{"compound": "trigonal AlBiO4", "space_group": "P3121", "method": "DFT-PBE", "calculated band gap E_g [eV]": 1.41}
{"compound": "hexagonal GaSc3N4", "space_group": "P-6m2", "method": "HSEsol", "calculated band gap E_g [eV]": 2.25}
{"compound": "zinc-blende GaP", "space_group": "F-43m", "system": "-2% uniaxial strain along [110]", "method": "PBE0@PBE", "calculated band gap E_g [eV]": 2.70, "measured": "unstrained GaP (cubic, F-43m): band gap = 2.26 eV (300 K)"}
{"compound": "monoclinic HfZrS2Se2", "space_group": "Cm", "system": "[001] axis strained uniaxially by +0.75%", "method": "GW (G0W0@PBE)", "calculated band gap E_g [eV]": 1.21}
{"compound": "LaP5", "space_group": "P21/m", "method": "PBE+D3(BJ)", "remark": "doubtful: this method may have relaxed the cell to another structure than the given one", "calculated band gap E_g [eV]": 0.00}
{"compound": "GaAl3N4", "space_group": "Pm", "system": "+1.2% uniaxial strain along [100]", "method": "HSE06@PBE", "calculated band gap E_g [eV]": 4.78, "measured": "Al0.75Ga0.25N (alloy, wurtzite, P63mc): band gap = 5.25 eV (film, 300 K, deep-UV photoluminescence)"}
{"compound": "orthorhombic Tl2Ga2SeTe3", "space_group": "Cmmm", "method": "WC", "remark": "doubtful: the gap is so narrow that the bands may be crossed or inverted", "calculated band gap E_g [eV]": 0.06}
{"compound": "trigonal InGaNSb", "space_group": "P3m1", "method": "WC", "calculated band gap E_g [eV]": 0.00}
{"compound": "tetragonal MnFe2Ni3", "space_group": "P4/mmm", "system": "under biaxial strain of -1.6% in the (001) plane", "method": "DFT (LDA)", "calculated band gap E_g [eV]": 0.00}
{"compound": "CoPd3Ni2Si3", "space_group": "P3m1", "method": "DFT (LDA)", "calculated band gap E_g [eV]": 0.00}
{"compound": "Ta3Ge5", "space_group": "P4/mmm", "method": "DFT-PBE", "calculated band gap E_g [eV]": 0.00}
{"compound": "monoclinic HfZrNbN3", "space_group": "P21/m", "method": "revTPSS", "calculated band gap E_g [eV]": 0.00}
{"compound": "monoclinic ZrVMoSi6", "space_group": "P2", "method": "TPSS", "calculated band gap E_g [eV]": 0.00}
{"compound": "monoclinic BiSbSeTe2", "space_group": "Cm", "system": "under biaxial strain of +3% in the (001) plane", "method": "PW91", "calculated band gap E_g [eV]": 0.16}
{"compound": "YInGa2N4", "space_group": "Cm", "method": "HSE06@PBE", "calculated band gap E_g [eV]": 1.51}
{"compound": "cubic Fe2CoGa", "space_group": "Fm-3m", "method": "DFT-PBEsol", "calculated band gap E_g [eV]": 0.00}